{"compound": "rock-salt CdS", "system": "(110) plane strained biaxially by +0.5%", "method": "r2SCAN", "mean atomic volume [A^3/atom]": 20.4, "expt.": "unstrained CdS (F-43m): volume = 24.81 Å³/atom (diffraction)"}
{"compound": "IrPtRhTi", "space_group": "Pmmm", "method": "HSE06", "mean atomic volume [A^3/atom]": 14.2}